Simulation summary

When MoCdF6 (R-3) (constrained to the ZnMoF6 lattice) is calculated with DFT-PBEsol, the ⟨dNN⟩ is 1.977 Å and the average distance from the Cd site to its 6 nearest neighbors is 2.202 Å.
We ran bond-order (force field) on ZnTe (P63mc) (+2% biaxial strain in the (0001) plane) and found that its volume per atom is 28.0 Å³ per atom. In the lab, unstrained ZnTe (F-43m) shows a volume of 28.08 Å³/atom (diffraction).
We ran PET-MAD-S 1.6 (machine-learned potential) on C14H18Br2At2N2 (P-1) (-1.5% uniaxial strain along [100]) and found that its elastic strain energy is 0.055 meV/atom and its uniaxial stress σ (positive in tension) is -0.085 GPa.
When K2Au (P6/mmm) is calculated with DFT-r2SCAN, the volume per atom is 33.2 Å³ per atom.
We ran DFT-r2SCAN on gamma-In4Au9 (biaxially strained by -1.5% in the (001) plane) and found that its volume per atom is 18.7 Å³ per atom. In the lab, unstrained In4Au9 (P-43m) shows a volume of 18.34 Å³/atom (diffraction).
When GaMgSiN3 (Cc) (biaxially strained by +1% in the (001) plane) is calculated with DFT-PBEsol, the conduction-band effective mass is 0.30 m₀.
When Ba2NiCuAs2 (P-6m2) (on the lattice of Sr2NiCuAs2) is calculated with DFT-PBEsol, the ⟨dNN⟩ is 2.648 Å and the average distance from the Ba site to its 12 nearest neighbors is 3.228 Å.
When RhCdTe (F-43m) is calculated with DFT-PBEsol, the C44 is 17.30 GPa, the νH is 0.410, the polycrystalline longitudinal sound velocity is 3.886 km/s, the S-wave velocity of the polycrystalline material is 1.514 km/s and the θD from elastic constants is 185.2 K.
We ran PET-OMat-S+D3(BJ) (machine-learned potential) on silicon disulfide (SiS2) (Pa-3) and found that its heat of formation is -0.37 eV/atom. In the lab, SiS2 (Ibam) shows a formation enthalpy of -250.6 kJ/mol, or -0.8658 eV/atom (298 K).
When V5S4 (I4/m) (biaxially strained by +2.4% in the (100) plane) is calculated with MACE-MPA-0 (machine-learned potential), the elastic strain energy is 8.468 meV/atom and the ⟨σ∥⟩ (tension positive) is 3.845 GPa.
When YSH (P-6m2) is calculated with DFT-HSE06, the calculated band gap is 2.41 eV.
We ran DD-RSH-CAM on La2RbCsO4 (P-6m2) (-3% axial strain along [1-100] at fixed cross-section) and found that its calculated band gap is 5.59 eV.
When Ga6InP7 (I-4m2) is calculated with PET-OMat-S (machine-learned potential), the G_Hill is 45.32 GPa, the E_Hill is 112.6 GPa, the C11 is 140.2 GPa, the C12 is 25.16 GPa, the C13 is 52.04 GPa and the C33 is 116.0 GPa.
When lanthanum chromite (LaCrO3) (Imma) is calculated with MACE-MPA-0 (machine-learned potential), the volume per atom is 12.3 Å³ per atom. In the lab, LaCrO3 (Pnma) shows a volume of 11.68 Å³/atom (11 K, diffraction).
When CuCdHgGaSe4 (I-4) is calculated with DFT-r2SCAN, the unit-cell parameter a is 5.832 Å, the lattice constant c is 11.93 Å, the ρ is 6.236 g/cm^3 and the ⟨dNN⟩ is 2.494 Å.
When La2FeTe (R-3m) (on the lattice of La2GaTe) is calculated with DFT-PBEsol, the density of states within about 0.2 eV of the Fermi energy is 1.582 states/eV per atom, the average Fermi velocity is 1.969 10⁵ m/s, the spin polarization near EF is -54.62 %, the G_Hill is 8.91 GPa, the E_Hill is 24.53 GPa and the C11 is 52.58 GPa.
We ran PET-OMat-S (machine-learned potential) on In4P2BiSb (Pmm2) and found that its volume per atom is 32.1 Å³ per atom.
We ran WC on AlNi2Co (P4/mmm) (constrained to the CoNi2Ga lattice) and found that its density of states within about 0.2 eV of the Fermi energy is 1.053 states/eV per atom, its average Fermi velocity is 2.140 10⁵ m/s, its spin polarization near EF is -64.36 % and its maximum site-projected spin moment is 1.148 Bohr magnetons.
When LiAs3O8 (C2/m) (biaxially strained by -3% in the (001) plane) is calculated with CHGNet 0.3.0 (machine-learned potential), the volume per atom is 12.2 Å³ per atom.
When Au3La4Ge (Pmm2) is calculated with mBEEF, the heat of formation is -0.93 eV/atom.
When Pb4Sn5Si3 (P3m1) (biaxially strained by +3% in the (11-20) plane, cell otherwise fixed) is calculated with DFT-r2SCAN, the ⟨dNN⟩ is 2.767 Å, the min. Pb–1NN distance is 2.778 Å and the longest center-to-vertex distance in the Pb coordination polyhedron is 3.116 Å.
When W2MoSe3Te3 (P3m1) (P = 1 GPa) is calculated with r2SCAN+rVV10, the density of states within about 0.2 eV of the Fermi energy is 0.333 states/eV per atom.
When Mg2Be4Se3Te3 (P3m1) is calculated with PET-OMat-S (machine-learned potential), the volume per atom is 23.3 Å³ per atom.
When BiNi2GaO6 (R3) (-3.6% biaxial strain in the (11-20) plane, other dimensions held) is calculated with DFT-HSE06, the ⟨dNN⟩ is 1.901 Å, the min. Ni–1NN distance is 1.805 Å and the longest center-to-vertex distance in the Ni coordination polyhedron is 2.094 Å.
When SiGe3 (P3m1) is calculated with DFT-PBEsol, the volume per atom is 22.0 Å³ per atom.
We ran HSE12s on Al5Pt2Ti (P2/m) and found that its density of states within about 0.2 eV of the Fermi energy is 0.354 states/eV per atom.
We ran DFT (LDA) on rock-salt GaTe (Fm-3m) (+1% uniaxial strain along [110]) and found that its volume per atom is 24.5 Å³ per atom. Measurements on unstrained GaTe (C2/m) find a volume of 29.94 Å³/atom (diffraction).
When Fe2LaC2 (I4/mmm) is calculated with PET-OMat-S (machine-learned potential) (remark: without LO-TO splitting), the highest optical phonon frequency at Γ is 585 cm^-1.
When Rh2CoFe5 (I4/mmm) is calculated with HISS, the net spin moment is 2.41 μB/atom.
We ran DFT-r2SCAN on aluminum tetraoxycarbide (Al4CO4) (Cmc21) (uniaxial strain ∥ [001]: +1.5%) and found that its volume per atom is 12.4 Å³ per atom. In the lab, unstrained Al4CO4 (Cmc21) shows a volume of 12.46 Å³/atom (diffraction).
When Si4H8N2S2 (C2/c) (biaxially strained by -2% in the (100) plane) is calculated with rVV10, the hole effective mass mh* harmonically averaged over directions is 4.248 m₀, the elastic strain energy is 0.735 meV/atom and the ⟨σ∥⟩ (tension positive) is -0.440 GPa.
We ran r2SCAN-L on Al2Ga2Lu (I4/mmm) (biaxially strained by +2% in the (001) plane, cell otherwise fixed) and found that its density of states within about 0.2 eV of the Fermi energy is 0.426 states/eV per atom, its elastic strain energy is 6.759 meV/atom and its ⟨σ∥⟩ (tension positive) is 3.318 GPa.